| compound | space group | case | theory | remark | result | experimental value |
|---|---|---|---|---|---|---|
| trigonal CdPbTe2 | P3m1, #156 | - | PBEsol | - | theoretical direct band gap 1.305 eV | - |
| tetragonal Sn5AuSc | P4/mmm, #123 | - | PET-OMAD-S (machine-learned potential) | - | formation enthalpy -0.18 eV per atom | - |
| hexagonal Co3PtGe2 | P-6m2, #187 | - | PBEsol+SOC | - | net magnetic moment μ 0.30 Bohr magnetons per atom | - |
| rhombohedral CoIr2Zr4 | R-3m, #166 | at 4 GPa | r²SCAN | - | average volume per atom 18.9 Å^3/atom | - |
| triclinic C6H5FN2 | P-1, #2 | at 6 GPa | r2SCAN+D4 | doubtful | me* 3.46 mₑ | - |
| Mn2GeSe4 | I-42m | -1.6% uniaxial strain along [001] | HSE12s | - | me* 0.58 mₑ | - |
| O3-CoNaO2 | R-3m, #166 | -1% uniaxial strain along [1-100] | HSE03 | - | theoretical bandgap energy 3.73 eV | - |
| Pb2HgO2Cl2 | C2/m | -1.2% biaxial strain in the (010) plane | rev-vdW-DF2 | - | optical transition energy (median) 5.893 eV; strain-induced change in total energy 1.155 meV per atom; average in-plane stress (tensile positive) -0.572 GPa | - |
| stannite HgCu2GeS4 | I-42m, #121 | +1% biaxial strain in the (100) plane | HSE06 | - | theoretical bandgap energy 1.17 eV | unstrained HgCu2GeS4 (high-temperature orthorhombic, Pmn21): band gap 1.6 eV |
| orthorhombic RuMn | Imma, #74 | - | r²SCAN | - | ρ_calc 9.418 g/cm3; mean nearest-neighbor separation 2.590 angstrom; cell length a 3.030 angstrom; b-axis lattice constant 4.199 angstrom; c-axis length 8.646 angstrom; ⟨dNN⟩ (Mn site, 8-fold coordination) 2.625 angstrom | - |
| tetragonal NiSr2H4 | I4/mmm, #139 | - | vdW-DF-cx | doubtful: the gap is so narrow that the bands may be inverted | me* 0.27 mₑ | - |
| TaVGe | Imma | -0.8% uniaxial strain along [100] | r²SCAN | - | density of electronic states g(E) within roughly 0.2 eV on either side of the Fermi level 0.651 states/eV per atom; strain-induced change in total energy 0.810 meV per atom; uniaxial stress (tension positive) -2.038 GPa | - |
| rhombohedral HfGaCr3Se8 | R3m, #160 | spins parallel | r²SCAN | - | net magnetic moment μ 0.69 Bohr magnetons per atom | - |
| tetragonal Ti2ZrSi2 | P4/mbm, #127 | -2% uniaxial strain along [001] | r²SCAN | - | theoretical bandgap energy 0.00 eV | - |
| rhombohedral FeTiO3 | R-3c, #167 | - | r²SCAN | not the ground state | average volume per atom 10.5 Å^3/atom | FeTiO3 (R-3): volume 10.53 Å³/atom (diffraction) |
| rhombohedral NiRuF6 | R-3, #148 | - | AM05 | doubtful: it includes the strain energy of another functional's geometry | formation enthalpy -1.70 eV per atom | - |